Calculated properties

With HSE06+D3, we obtain for tetragonal CuBS$_{2}$ in I$\bar{4}$2d a calculated band gap of 2.65 eV. Experimentally, CuBS2 (I-42d) has an optical gap of 3.61 eV (at an unstated temperature, by diffuse reflectance, on a powder).